1. LaBiFe2O6 (R32): DFT-PBEsol energy of formation -1.85 eV/atom
2. InGa2AlO6 (Cm): SevenNet-l3i5 (machine-learned potential) energy of formation -2.04 eV/atom
3. PtPdNi2Si4 (Pm): DFT-PBEsol (remark: doubtful: it includes the strain energy of another functional's geometry) energy of formation -0.61 eV/atom
4. HfZr2NbO8 (P2/m): MACE-MPA-0 (machine-learned potential) energy of formation -3.25 eV/atom
5. RuIr2Si6 (P-3m1): DFT (LDA) (remark: doubtful: it includes the strain energy of another functional's geometry) energy of formation -0.47 eV/atom
6. InWN2 (P63/mmc): SevenNet-l3i5 (machine-learned potential) energy of formation -0.12 eV/atom
7. GaInO3 (Cm): DFT (LDA) (remark: doubtful: it includes the strain energy of another functional's geometry) energy of formation -1.93 eV/atom
8. CuSbS2 (R-3m): DFT-PBE energy of formation -0.09 eV/atom; vs measured: CuSbS2 (Pnma): formation enthalpy = -126.9 kJ/mol, or -0.3288 eV/atom (powder, 298 K, EMF with a Cu+ solid electrolyte)
9. NaPSeTe (R3m): DFT-r2SCAN (remark: doubtful: it includes the strain energy of another functional's geometry) energy of formation -0.34 eV/atom
10. Sr2ZrPbO6 (Fm-3m): DFT-PBEsol energy of formation -2.53 eV/atom
11. Sn3Ge3P8 (R3): DFT-r2SCAN energy of formation 0.19 eV/atom
12. orthorhombic RhGe: DFT-PBE energy of formation -0.54 eV/atom; vs measured: formation enthalpy = -110 kJ/mol (by direct synthesis calorimetry)